Calculated properties

DFT-r2SCAN run on ordered SnGe0.5Si1.5N4 [Pm], under uniaxial strain of +1.2% in the [001] direction finished: lattice constant a = 7.872 Å, lattice constant b = 3.095 Å, lattice constant c = 8.052 Å, density = 4.819 g/cm³, mean distance to the nearest neighbour = 1.811 Å, shortest distance from N to its first shell of neighbours = 1.736 Å
DFT-PBE run on HfNb2O9Pb3 [Cmmm], under uniaxial strain of +2% in the [010] direction finished: lattice constant a = 5.743 Å, lattice constant b = 17.78 Å, lattice constant c = 4.094 Å, density = 8.978 g/cm³, mean distance to the nearest neighbour = 2.209 Å, shortest distance from Nb to its first shell of neighbours = 2.026 Å
DFT-PBEsol run on Al2PAs [P-4m2] finished: lattice constant a = 3.944 Å, lattice constant c = 11.14 Å, density = 3.064 g/cm³, mean distance to the nearest neighbour = 2.407 Å
DFT-r2SCAN run on PbSiSn2 [R3m], under uniaxial strain of -1% in the [0001] direction finished: lattice constant a = 4.532 Å, lattice constant c = 21.94 Å, density = 6.035 g/cm³, mean distance to the nearest neighbour = 2.681 Å, shortest distance from Pb to its first shell of neighbours = 2.740 Å, longest distance from Pb to its first shell of neighbours = 2.904 Å
PBE+D3(BJ) run on ordered Ga0.625Al0.375Se0.75S0.25 [P3m1], (0001) in-plane biaxial strain of +1% finished: lattice constant a = 3.755 Å, lattice constant c = 31.67 Å, density = 4.154 g/cm³, mean distance to the nearest neighbour = 2.446 Å, shortest distance from Al to its first shell of neighbours = 2.456 Å, longest distance from Al to its first shell of neighbours = 2.561 Å
DFT-PBE run on S [Pm-3m], +1% uniaxial strain along [111] (remark: doubtful: the k-mesh, or the interpolation on it, may be too coarse) finished: lattice constant a = 2.577 Å, density = 3.112 g/cm³, mean distance to the nearest neighbour = 2.577 Å, shortest distance from S to its first shell of neighbours = 2.577 Å, longest distance from S to its first shell of neighbours = 2.577 Å, mean transverse strain = -0.532 %; vs measured: unstrained S (Fddd): density 2.06 g/cm³ (293 K)
DFT-PBE run on Cs2MnSnTe4 [Fddd], under uniaxial strain of +3.6% in the [010] direction finished: lattice constant a = 6.768 Å, lattice constant b = 16.41 Å, lattice constant c = 25.91 Å, density = 4.384 g/cm³, mean distance to the nearest neighbour = 3.076 Å, shortest distance from Cs to its first shell of neighbours = 3.976 Å; vs measured: Cs2MnSnTe4 (Fddd): a = 6.819, b = 15.063, c = 25.967 Å (diffraction, on the paper's own axes)
DFT-PBEsol run on Fe2O3 [R-3c] (remark: doubtful: the run may have ended in a false, metastable or unconverged electronic or spin state) finished: lattice constant a = 4.729 Å, lattice constant c = 13.27 Å, density = 6.191 g/cm³, mean distance to the nearest neighbour = 1.880 Å, shortest distance from O to its first shell of neighbours = 1.880 Å, longest distance from O to its first shell of neighbours = 1.950 Å; vs measured: a = 5.035, c = 13.72 Å (corundum), density 5.26 g/cm³ (hematite, specific gravity)
DFT-PBEsol run on O8RbRu4 [I4/m], (001) in-plane biaxial strain of +1.2% finished: lattice constant a = 9.985 Å, lattice constant c = 3.128 Å, density = 6.578 g/cm³, mean distance to the nearest neighbour = 2.036 Å, shortest distance from Ru to its first shell of neighbours = 1.927 Å, longest distance from Ru to its first shell of neighbours = 2.038 Å
DFT-r2SCAN run on Nb2O5 [Pbam], under uniaxial strain of -0.5% in the [010] direction finished: lattice constant a = 5.527 Å, lattice constant c = 3.547 Å, density = 3.660 g/cm³, mean distance to the nearest neighbour = 1.847 Å, shortest distance from Nb to its first shell of neighbours = 1.793 Å, longest distance from Nb to its first shell of neighbours = 2.093 Å; vs measured: unstrained Nb2O5 (monoclinic): density 4.6 g/cm³
DFT (LDA) run on GaGeO6Si [P2] finished: lattice constant a = 5.240 Å, lattice constant b = 5.926 Å, lattice constant c = 5.286 Å, density = 3.062 g/cm³, mean distance to the nearest neighbour = 1.664 Å, β of the conventional cell = 118.3 °
DFT-PBEsol run on PdNi3 [Cmmm], -2.4% biaxial strain in the (100) plane finished: lattice constant a = 5.185 Å, lattice constant b = 6.928 Å, lattice constant c = 2.511 Å, density = 10.40 g/cm³, mean distance to the nearest neighbour = 2.501 Å, shortest distance from Pd to its first shell of neighbours = 2.501 Å
rev-vdW-DF2 run on FePS3 [C2/m], (001) in-plane biaxial strain of -1.2% (remark: not the ground state) finished: lattice constant a = 5.782 Å, lattice constant b = 10.18 Å, lattice constant c = 6.559 Å, density = 3.291 g/cm³, mean distance to the nearest neighbour = 2.111 Å, shortest distance from S to its first shell of neighbours = 2.026 Å; vs measured: FePS3 (ambient monoclinic (HP 0), C2/m): a = 5.943, b = 10.299, c = 6.716 Å (300 K, synchrotron powder XRD, on the paper's own axes); unstrained FePS3 (C2/m): density 3.1 g/cm³ (X-ray density, X-ray diffraction)
DFT-PBEsol run on Al2BaO6Sn [P4/mmm] finished: lattice constant a = 3.799 Å, lattice constant c = 7.388 Å, density = 6.323 g/cm³, mean distance to the nearest neighbour = 2.009 Å, shortest distance from Sn to its first shell of neighbours = 2.497 Å, longest distance from Sn to its first shell of neighbours = 2.686 Å
DFT-PBEsol run on CoP4 [Immm] finished: lattice constant a = 3.289 Å, lattice constant b = 4.856 Å, lattice constant c = 9.076 Å, density = 4.189 g/cm³, mean distance to the nearest neighbour = 2.309 Å, shortest distance from Co to its first shell of neighbours = 2.317 Å
PBE+D3(BJ) run on ReS2Se2W [P-6m2], at 6 GPa finished: lattice constant a = 3.182 Å, lattice constant c = 11.66 Å, density = 9.613 g/cm³, mean distance to the nearest neighbour = 2.444 Å, shortest distance from W to its first shell of neighbours = 2.509 Å, longest distance from W to its first shell of neighbours = 2.509 Å
DFT-PBE run on FeMnNiPt [Pmm2], (010) in-plane biaxial strain of +1% (remark: doubtful) finished: lattice constant a = 2.753 Å, lattice constant b = 3.546 Å, lattice constant c = 5.450 Å, density = 11.38 g/cm³, mean distance to the nearest neighbour = 2.604 Å, shortest distance from Ni to its first shell of neighbours = 2.578 Å
PBE+D3(BJ) run on ordered In0.25Ga0.75Se0.5S0.5 [P3m1], (0001) in-plane biaxial strain of -1.5% finished: lattice constant a = 3.699 Å, lattice constant c = 16.04 Å, density = 4.772 g/cm³, mean distance to the nearest neighbour = 2.448 Å, shortest distance from Ga to its first shell of neighbours = 2.380 Å, longest distance from Ga to its first shell of neighbours = 2.613 Å
DFT-PBEsol run on GeSb2SeTe3 [Imm2] finished: lattice constant a = 5.888 Å, lattice constant b = 5.950 Å, lattice constant c = 11.92 Å, density = 6.187 g/cm³, mean distance to the nearest neighbour = 2.779 Å
DFT-PBE run on γ-ZrH [P42/mmc], at 6 GPa finished: lattice constant a = 3.170 Å, lattice constant c = 4.971 Å, density = 6.133 g/cm³, mean distance to the nearest neighbour = 2.014 Å, shortest distance from Zr to its first shell of neighbours = 2.014 Å, longest distance from Zr to its first shell of neighbours = 2.014 Å; vs measured: ZrH (P42/mmc) at ambient pressure: a = 3.243, c = 4.948 Å (diffraction)
DFT-PBEsol run on Ir3ReRu4 [P3m1], (11-20) in-plane biaxial strain of -2% finished: lattice constant a = 2.682 Å, lattice constant c = 16.93 Å, density = 18.06 g/cm³, mean distance to the nearest neighbour = 2.600 Å, shortest distance from Ru to its first shell of neighbours = 2.552 Å, longest distance from Ru to its first shell of neighbours = 2.753 Å
DFT-PBE run on CN2NbTa2 [Pm] finished: lattice constant a = 5.223 Å, lattice constant b = 2.936 Å, lattice constant c = 5.301 Å, density = 11.61 g/cm³, mean distance to the nearest neighbour = 2.100 Å
DFT-PBEsol run on ilmenite-type ZnSiO3 [R-3], at 4.5 GPa finished: lattice constant a = 4.749 Å, lattice constant c = 13.62 Å, density = 5.298 g/cm³, mean distance to the nearest neighbour = 1.813 Å, mean distance from the Si site to its 6 nearest neighbours = 1.796 Å; vs measured: ZnSiO3 (ilmenite, R-3) at ambient pressure: a = 4.746, c = 13.757 Å, density 5.253 g/cm³ (X-ray density, powder X-ray diffraction)
DFT-PBEsol run on Al3AsNP [P3m1], (0001) in-plane biaxial strain of -1% finished: lattice constant a = 3.624 Å, lattice constant c = 9.178 Å, density = 3.195 g/cm³, mean distance to the nearest neighbour = 2.145 Å, shortest distance from As to its first shell of neighbours = 2.359 Å, longest distance from As to its first shell of neighbours = 2.436 Å
DFT-PBEsol run on NbWSe4, sheet finished: lattice constant a = 3.353 Å, lattice constant b = 5.801 Å, mean distance to the nearest neighbour = 2.536 Å, height between the outermost atoms = 3.402 Å
DFT-r2SCAN run on As3NSi3 [P6_3/m] finished: lattice constant a = 9.255 Å, lattice constant c = 3.830 Å, density = 3.776 g/cm³, mean distance to the nearest neighbour = 2.010 Å, shortest distance from As to its first shell of neighbours = 2.359 Å, longest distance from As to its first shell of neighbours = 2.381 Å
DFT-PBEsol run on Mo6C5 [C2/m], +2% uniaxial strain along [100] finished: lattice constant a = 5.411 Å, lattice constant b = 9.184 Å, lattice constant c = 5.245 Å, density = 8.612 g/cm³, mean distance to the nearest neighbour = 2.067 Å, shortest distance from C to its first shell of neighbours = 1.996 Å
DFT-PBEsol run on tausonite (O3SrTi), at 10 GPa finished: lattice constant a = 3.833 Å, density = 5.409 g/cm³, mean distance to the nearest neighbour = 2.075 Å, shortest distance from Sr to its first shell of neighbours = 2.711 Å, longest distance from Sr to its first shell of neighbours = 2.711 Å, change in volume = -4.738 %; vs measured: O3SrTi (cubic perovskite, Pm-3m) at ambient pressure: a = 3.905 Å (bulk); O3SrTi (tausonite, cubic perovskite, Pm-3m) at ambient pressure: density 5.12 g/cm³
DFT-r2SCAN run on CrN4NbW2 [P3m1], (0001) in-plane biaxial strain of +1% finished: lattice constant a = 2.869 Å, lattice constant c = 22.34 Å, density = 11.86 g/cm³, mean distance to the nearest neighbour = 2.139 Å, shortest distance from Cr to its first shell of neighbours = 2.070 Å, longest distance from Cr to its first shell of neighbours = 2.110 Å
DFT-PBE run on ClCs2I5Sn [I4mm], at 2 GPa finished: lattice constant a = 7.998 Å, lattice constant c = 11.19 Å, density = 4.895 g/cm³, mean distance to the nearest neighbour = 3.033 Å, shortest distance from Cs to its first shell of neighbours = 3.971 Å, longest distance from Cs to its first shell of neighbours = 4.007 Å
DFT-PBE run on Fe2PtNi [Cmmm] finished: lattice constant a = 5.202 Å, lattice constant b = 7.417 Å, lattice constant c = 2.647 Å, density = 11.88 g/cm³, mean distance to the nearest neighbour = 2.601 Å, shortest distance from Ni to its first shell of neighbours = 2.601 Å
DFT-PBEsol run on InN2Y [C2/m], under uniaxial strain of +2% in the [100] direction finished: lattice constant a = 17.79 Å, lattice constant b = 3.372 Å, lattice constant c = 5.780 Å, density = 7.052 g/cm³, mean distance to the nearest neighbour = 2.353 Å, shortest distance from Y to its first shell of neighbours = 2.328 Å